Computed values

When AlCu2Co in No. 12 is calculated with r²SCAN, the minimum atomic pair distance r_min is 2.442 Å.
When Sn substituting for Al (12-fold site) in Ir5Al6 in C2/m (1 in 18) is calculated with r²SCAN, the energy of substitution is 1.92 eV.
We ran DFT-LDA on a neutral H interstitial defect in La6CaTe8 in No. 139 (30-atom cell) (remark: doubtful) and found that its density of electronic states g(E) within roughly 0.4 eV on either side of the Fermi level is 0.457 states/eV per atom.
When In substituting for Sn (site 2 of 3) in Sn3GeS3Se5 in P3m1 (1 in 12) is calculated with DFT-LDA (remark: doubtful: it includes the strain energy of another functional's geometry), the energy of substitution is 0.42 eV.
When the (010) surface of In2AlNP2 in Imm2 (5.9 Å film) is calculated with HISS, the calculated bandgap energy is 0.62 eV.
When the (001) facet of NiLa2S in No. 63 (6.2 Å film) is calculated with SevenNet-0 (machine-learned potential), the γ_surf is 0.83 J/m^2.
When MgTa2O6 in C2/m is calculated with PET-OMAD-S (machine-learned potential), the V/N is 12.3 Å³ per atom. Experiment gives MgTa2O6 (P42/mnm) a volume of 11.38 Å³/atom (diffraction).
When the (001) facet of Cr2Ti2C3 in No. 12 (4.8 Å film) is calculated with GGA-PBEsol, the γ_surf is 2.61 J/m^2.
When Mg substituting for Si (site 2 of 7) in Si7C in Pm (1 in 28) is calculated with r²SCAN, the energy of substitution is 1.23 eV.
When a Te dopant on a S site (site 2 of 3) in Sn4Ge4S3Se5 in No. 6 (1 in 6) is calculated with rVV10, the energy of substitution is 0.70 eV.
When BeRbCl3 in No. 12 is calculated with HSE, the lattice parameter a is 11.39 Å, the lattice parameter b is 8.877 Å and the lattice constant c is 5.472 Å.
We ran HSE on a Hf dopant on a Ti site (site 1 of 3) in Ni3Ti4 in No. 148 (1 in 16) and found that its energy of substitution is 0.83 eV.
When Mg2CdS2Se in Cmc21 is calculated with r²SCAN, the lattice parameter a is 12.41 Å, the lattice parameter b is 7.130 Å, the lattice constant c is 6.662 Å, the theoretical density is 3.426 g/cc, the mean nearest-neighbor separation is 2.484 Å and the average bond length from Mg to its 4 closest atoms is 2.477 Å.
We ran r2SCAN+D4 on Te2Se in No. 186 and found that its effective mass of electrons is 0.12 m₀.
When the (100) surface of BaMgCu in P4/nmm (6.5 Å film) is calculated with GGA-PBEsol, the γ_surf is 0.68 J/m^2.
We ran PET-OMat-S (machine-learned potential) on Zn2AuBaSi in No. 107 and found that its formation energy per atom is -0.40 eV per atom.
When Ru3Ni2Co2 in No. 8 is calculated with GGA-PBEsol, the calculated bandgap energy is 0.00 eV.
We ran HSE on ZnCu2GeS2Te2 in No. 1 and found that its strong-absorption edge at α = 10 × 10⁴ cm⁻¹ is 1.795 eV, its reflectivity at 589 nm is 32.70 %, its index of refraction n for 589 nm light is 3.412, its extinction coefficient k at 589 nm is 0.901, its index of refraction n for 193 nm light is 2.128 and its extinction coefficient k at 193 nm is 1.934.
When SnIrSe in No. 14 is calculated with PET-MAD-S 1.6 (machine-learned potential) (remark: without LO-TO splitting), the maximum zone-center phonon frequency (no LO-TO splitting) is 251 cm-1.
When Ti3Cu4Si2 in P-62m is calculated with HSEsol, the density of electronic states g(E) within roughly 0.4 eV on either side of the Fermi level is 0.336 states/eV per atom.
We ran r²SCAN on the (110) facet of Ta3Si in No. 82 (14.4 Å film) and found that its density of electronic states g(E) within roughly 0.2 eV on either side of the Fermi level is 0.673 states/eV per atom.
When GaZn2Pt3Zr3 in No. 38 is calculated with GGA-PBEsol, the V/N is 17.1 Å³ per atom.
We ran PBEsol+DMFT on hcp Co in P63/mmc and found that its largest screened d-shell local moment in the paramagnetic phase is 0.621 μ_B, its maximum instantaneous local moment of a d shell is 1.577 μ_B and its QP mass enhancement is 1.972.
When a neutral Se-on-Te antisite (site 1 of 4) in Mo4SSe3Te4 in No. 1 (24-atom cell, from the pure elements) is calculated with SCAN+rVV10 (remark: doubtful: it includes the strain energy of another functional's geometry), the energy of formation is -0.60 eV.
We ran r²SCAN on the (100) facet of CrV8 in No. 139 (8.8 Å film) and found that its density of electronic states g(E) within roughly 0.2 eV on either side of the Fermi level is 1.085 states/eV per atom.
When GaZr2C in No. 194 is calculated with SevenNet-0 (machine-learned potential), the B0 is 120 GPa.
We ran r2SCAN+rVV10 on the (100) facet of FeCd4OSe4 in No. 82 (9.1 Å film) and found that its workfunction is 5.05 eV.
When a neutral In interstitial in Ga4In2N5As in No. 143 (36-atom cell, from the pure elements) is calculated with r2SCAN+D3(BJ), the energy of formation is 7.84 eV.
When the (11-20) facet of Al2Cu4Ti3 in No. 164 (4.2 Å film) is calculated with r²SCAN, the magnetic moment is 0.45 μ_B/atom.
When a Si dopant on a Fe site in D019 GaFe3 in No. 194 (1 in 18) is calculated with HSE (remark: doubtful: it includes the strain energy of another functional's geometry), the energy of substitution is 0.04 eV.
We ran GGA-PBEsol on Sn2SrBa2Sb4 in No. 12 and found that its density of electronic states g(E) within roughly 0.2 eV on either side of the Fermi level is 0.346 states/eV per atom.
We ran HSE on the (010) surface of Cd3S2Se in Cc (3.6 Å film) and found that its EA is 3.41 eV.